HSE06 predicts that AgSeO3 in P21/m (+4.5% biaxial strain in the (001) plane, other dimensions held) (remark: without LO-TO splitting) has a highest phonon wavenumber at q = 0 (without LO–TO splitting) of 889 1/cm.
PBEsol predicts that Au3O2 in R-3m has a calculated VBM–CBM gap of 0.00 eV.
HSE06 gives AgAlSe2 in P3m1 a calculated VBM–CBM gap of 1.87 eV. Measurements on AgAlSe2 (chalcopyrite, I-42d) find a band gap of 2.55 eV.
r2SCAN predicts that Ti2GeSi2 in No. 71 has a calculated VBM–CBM gap of 0.00 eV.
rev-vdW-DF2 predicts that MgZn4Se3Te2 in No. 160 (+2% equibiaxial strain in (0001), other strain components zero) has a calculated smallest valence-to-conduction band gap at the same k-point of 0.446 eV.
PBEsol predicts that CoSi2 in No. 140 (external pressure of 1.5 GPa) has a density of states within about 0.2 eV of the Fermi energy of 0.340 states/eV per atom.
PBEsol gives BeMn3Te4 in No. 156 (remark: not the ground state) a minimum optical phonon frequency ω_min at the Γ point (imaginary modes negative) of 24.96 1/cm.
r2SCAN gives GaNbO4 in No. 216 (under uniaxial strain of -0.75% in the [110] direction) a density ρ of 2.516 g/cm3, a ⟨d_NN⟩ of 1.818 Å, a distance from niobium to the closest atom in its first coordination shell of 1.832 Å, a longest center-to-vertex distance in the Nb coordination polyhedron of 1.835 Å and a ⟨ε_⊥⟩ of 0.303 %.
PBEsol+SOC predicts that NbPd in No. 129 has a minimum optical phonon frequency ω_min at the Γ point (imaginary modes negative) of 136.1 1/cm.
PBEsol gives KAgAsCl6 in No. 5 a K_0 of 13 GPa.
PBEsol predicts that Ir2Ru in No. 71 has a cell volume per atom of 13.8 Å3/atom.
PBEsol predicts that MoPtAl2 in No. 123 ((001) biaxial strain, ε = -2%) has a minimum optical phonon frequency ω_min at the Γ point (imaginary modes negative) of 114.4 1/cm.
PBEsol gives InGa3PBi3 in No. 25 (cell parameters taken from InGa3PSb3) a density of states within about 0.2 eV of the Fermi energy of 0.147 states/eV per atom.
r2SCAN gives InGaAs2 in No. 25 a calculated VBM–CBM gap of 0.00 eV. In the lab, Ga0.5In0.5As (alloy) shows a band gap of 0.8 eV (polycrystal, 100 K, direct, n = 5e16 to 2.5e18 cm-3, photoconductivity).
PBEsol gives MgV2Te4 in C2/m (remark: without LO-TO splitting) a highest phonon wavenumber at q = 0 (without LO–TO splitting) of 262 1/cm.
mBEEF gives FrYTe2 in No. 194 a calculated smallest valence-to-conduction band gap at the same k-point of 2.486 eV.
PET-OMat-S (machine-learned potential) predicts that IrSi in P4/nmm has a minimum optical phonon frequency ω_min at the Γ point (imaginary modes negative) of 87.02 1/cm.
LDA predicts that AgIn5 in No. 189 has an enthalpy of formation of 0.05 eV/atom.
PBEsol predicts that AlB2N3 in Imm2 (+1% biaxial strain in the (010) plane) has a cell volume per atom of 7.4 Å3/atom.
r2SCAN gives K4SSe in R-3m a minimum optical phonon frequency ω_min at the Γ point (imaginary modes negative) of 59.75 1/cm, an average κ_L at room temperature of 2.397 W/(m K), a phonon thermal conductivity perpendicular to the c-axis at room temperature of 2.432 W/(m K), a lattice thermal conductivity parallel to c (300 K) of 2.328 W/(m K) and an average lattice thermal conductivity of the isotopically pure crystal at room temperature of 2.413 W/(m K).
PBEsol gives BaSr2MgSi2O8 in No. 164 a minimum optical phonon frequency ω_min at the Γ point (imaginary modes negative) of 60.22 1/cm.
AM05 gives RbLiTeO4 in I-4 a calculated VBM–CBM gap of 3.16 eV.
PBEsol+DMFT predicts that Rh5Co in P4/mmm has a largest persistent d-electron local moment in the paramagnet of 0.906 μB, a largest equal-time local magnetic moment of any d shell of 1.726 μB and a mass enhancement m*/m of 1.626.
PET-OMat-S (machine-learned potential) predicts that Zn2SeS in P-4m2 (2 + 2 superlattice) has an average κ_L at room temperature of 13.40 W/(m K), a phonon thermal conductivity perpendicular to the c-axis at room temperature of 13.96 W/(m K), a lattice thermal conductivity parallel to c (300 K) of 12.30 W/(m K) and an average lattice thermal conductivity of the isotopically pure crystal at room temperature of 13.93 W/(m K).
rVV10 gives H5NCl2 in No. 44 an enthalpy of formation of -0.64 eV/atom.
PBEsol gives Zn7Se6Te in No. 44 an enthalpy of formation of -0.62 eV/atom.
r2SCAN predicts that Cd2HgBe2Te5 in R3m has a minimum optical phonon frequency ω_min at the Γ point (imaginary modes negative) of 20.29 1/cm.
PBEsol predicts that LaZr2CoIr in No. 63 has an enthalpy of formation of -0.46 eV/atom.
r2SCAN predicts that 1T-NiTe2 has a cell volume per atom of 23.3 Å3/atom. As measured, it has a volume of 22.94 Å³/atom (diffraction).
SCAN gives HgGeS in No. 156 (+2.4% equibiaxial strain in (0001), other strain components zero) a calculated smallest valence-to-conduction band gap at the same k-point of 1.642 eV.
PBEsol gives HfPd3Zn2 in No. 123 a K_0 of 161 GPa.
PBEsol gives Zr2AgAl in Pmm2 (remark: without LO-TO splitting) a highest phonon wavenumber at q = 0 (without LO–TO splitting) of 278 1/cm.